formula & space group & system & measured & functional & remark & result \\
\hline
Ta3NbW4 & Pmmm & neutral Nb-on-Ta antisite (site 1 of 2), 32-atom cell & - & r²SCAN & - & mean outward shift of the defect site's first shell of neighbours -0.003 Å; largest shift of a host atom 0.007 Å \\
Mg4SnSeS2Te2 & Pm & - & - & GGA-PBEsol & - & formation energy -0.95 eV/atom \\
orthorhombic RbHg$_{2}$InTe$_{4}$ (010) & No. 23 & 8.8 Å thick film & - & rev-vdW-DF2 & doubtful: it includes the strain energy of another functional's geometry & surface energy 0.19 J/m2 \\
triclinic Pd$_{5}$Bi$_{2}$ & No. 2 & - & - & r²SCAN & - & lattice constant a 5.860 Å; lattice constant b 6.800 Å; lattice constant c 7.721 Å \\
hexagonal Y$_{3}$Rh$_{2}$AuIn$_{3}$ & No. 189 & substitutional Cd on the In site, doped with 16.7% cadmium & - & r²SCAN-L & - & density of states within about 0.4 eV of the Fermi level 0.614 states/eV per atom \\
cubic MnGa$_{4}$ & No. 229 & substitutional Al on the Mn site, 1 out of 8 & - & r²SCAN+rVV10 & - & substitution energy 3.06 eV \\
Fe4Co3PtNi2 & Amm2 & - & - & MACE-MPA-0 (machine-learned potential) & - & volume 11.9 Å³/atom \\
monoclinic AgInZrTe$_{3}$ (010) & No. 11 & 4.1 Å thick film & - & r²SCAN & - & surface energy 0.24 J/m2 \\
tetragonal Ti$_{3}$As & No. 82 & - & - & MS-PBEl & - & density of states within about 0.4 eV of the Fermi level 0.819 states/eV per atom \\
tetragonal Zr$_{4}$TiC$_{5}$ (110) & No. 139 & 4.6 Å thick film & - & GGA-PBEsol & - & work function 3.20 eV \\
trigonal ScPbIO$_{6}$ (11-20) & No. 149 & 5.4 Å thick film & - & GGA-PBEsol & - & ionization potential 6.95 eV \\
trigonal Au$_{3}$Ag$_{3}$In$_{2}$ (11-20) & No. 156 & 5.9 Å thick film & - & GGA-PBEsol & doubtful & density of states within about 0.2 eV of the Fermi level 0.455 states/eV per atom \\
inverse Heusler Mn2CoAl & F-43m & - & - & PBE0 & doubtful & calculated widest gap near the Fermi level 0.711 eV; calculated gap between filled and empty levels 0.711 eV; largest spin moment on one atom 3.710 μB \\
SrNbO3 & Pnma & - & - & TM & - & density of states within about 0.4 eV of the Fermi level 0.279 states/eV per atom \\
cubic NiO & No. 225 & substitutional Br on the O site, 1 out of 16 & undoped NiO (Fm-3m): band gap = 3.6 eV & r²SCANh & not the ground state & calculated widest gap near the Fermi level 1.381 eV; net spin moment of the cell 31 μB; largest spin moment on one atom 1.739 μB \\
monoclinic In$_{2}$GaSb$_{3}$ (001) & No. 12 & 16.8 Å thick film & - & GGA-PBEsol & - & surface energy 0.31 J/m2 \\
tetragonal AlTiTaO$_{6}$ (100) & No. 102 & 4.6 Å thick film & - & PBEsol+DMFT & - & largest lasting moment of a d shell in the paramagnet 0.000 μB; largest instantaneous moment of a d shell 1.193 μB \\
LiPoO2Br & P21/m & (010) surface, 4.1 Å film & - & BEEF-vdW & - & ionization potential 6.96 eV \\
Fe5Co3 & Im-3m & - & - & GGA-PBEsol & - & density 8.614 g/cm³; mean distance to the nearest neighbour 2.426 Å; lattice constant a 5.602 Å; mean distance from Co to its 8 nearest neighbours 2.426 Å \\
tetragonal Zr$_{3}$Au$_{2}$In & No. 123 & - & - & MS-B86bl & - & density of states within about 0.4 eV of the Fermi level 0.879 states/eV per atom \\
CaMoO4 & C2/m & W substituting for Mo (site 1 of 2), 25% W & undoped CaMoO4 (tetragonal scheelite, I41/a): band gap = 3.79 eV (powder, UV-vis diffuse reflectance) & CAM-B3LYP+SOC & - & calculated widest gap near the Fermi level 8.930 eV; calculated gap between filled and empty levels 8.930 eV \\
rhombohedral CaAu$_{2}$Zn$_{2}$Ga$_{2}$ & No. 166 & - & - & r²SCAN & - & lattice constant a 4.370 Å; lattice constant c 24.43 Å \\
orthorhombic MgLa$_{2}$ (100) & No. 63 & 7.6 Å thick film & - & HSE12s & doubtful: it includes the strain energy of another functional's geometry & surface energy 0.80 J/m2 \\
cubic NaLi$_{7}$ & No. 229 & - & - & mBEEF & - & formation energy 0.01 eV/atom \\